Computed values

## monazite NdPO₄
DFT (LDA) results
formation energy: -3.3 eV per atom
expt.: formation enthalpy = -1965 kJ/mol (monazite, powder, 298.15 K, high temperature drop solution calorimetry)

## CuAl2-type Zr₂Ni
r2SCAN0 results
unit-cell edge length a: 6.381 Å
c-axis lattice parameter: 5.477 Å
expt.: a = 6.425, c = 5.299 Å (tetragonal, X-ray diffraction)

## stibnite Sb2S3 (Pnma)
vdW-DF-cx results
cell volume per atom: 24 Å3/atom
expt.: volume = 24.33 Å³/atom (225 K, diffraction)

## L12 PdAu₃
DFT (LDA) results
cell volume per atom: 16 Å3/atom